MACE-MPA-0 (machine-learned potential) run on cubic ZrS2O6 in Pa-3 (remark: without LO-TO splitting) finished: highest optical phonon frequency at Γ = 923 cm-1
MACE-MPA-0 (machine-learned potential) run on orthorhombic BaSrHf2O6 in Imm2 (remark: without LO-TO splitting) finished: highest optical phonon frequency at Γ = 768 cm-1
MACE-MPA-0+D3(BJ) (machine-learned potential) run on monoclinic Y2TaNbO8 in P2 (remark: without LO-TO splitting) finished: highest optical phonon frequency at Γ = 776 cm-1
GFN1-xTB (tight binding) run on tetragonal SnSi11 in P-4m2, +1% equibiaxial strain in (001) (remark: without LO-TO splitting) finished: highest optical phonon frequency at Γ = 451 cm-1
PET-OMAD-S (machine-learned potential) run on orthorhombic Hf2TaC3 in Immm (remark: without LO-TO splitting) finished: highest optical phonon frequency at Γ = 646 cm-1
DFT-PBEsol run on CsCl-type rubidium bromide (remark: without LO-TO splitting) finished: highest optical phonon frequency at Γ = 75 cm-1; vs measured: RbBr (Fm-3m): highest zone-centre phonon 88 cm⁻¹ (film, far-infrared transmission)
DFT-PBE run on zinc-blende ZnSe, -3% equibiaxial strain in (001) (remark: without LO-TO splitting) finished: highest optical phonon frequency at Γ = 210 cm-1; vs measured: unstrained ZnSe (zincblende, F-43m): highest zone-centre phonon 207 cm⁻¹ (Raman scattering)
PET-OMat-S (machine-learned potential) run on VCr3N4 in Pmmm (remark: not the ground state; without LO-TO splitting) finished: highest optical phonon frequency at Γ = 562 cm-1
PBE+D3(BJ) run on zinc-blende beryllium selenide in F-43m, uniaxial ε_[111] = -3.6%, ε_⊥ = 0 (remark: without LO-TO splitting) finished: highest optical phonon frequency at Γ = 558 cm-1; vs measured: BeSe (F-43m): highest zone-centre phonon 501 cm⁻¹ (film, Raman scattering)
DFT-r2SCAN run on ceria (CeO2) in Fm-3m, +2% uniaxial strain along [110] (remark: without LO-TO splitting) finished: highest optical phonon frequency at Γ = 439 cm-1; vs measured: unstrained CeO2 (cubic fluorite, Fm-3m): highest zone-centre phonon 464 cm⁻¹ (ceramic, 300 K, Raman scattering)
DFT (LDA) run on InGaSe2 in R3m, -2.4% biaxial strain in the (0001) plane, other dimensions held (remark: without LO-TO splitting) finished: highest optical phonon frequency at Γ = 282 cm-1
r²SCAN+D3(BJ)-ATM run on trigonal Al5GaP6 in P31m, -1.6% equibiaxial strain in (0001) (remark: without LO-TO splitting) finished: highest optical phonon frequency at Γ = 465 cm-1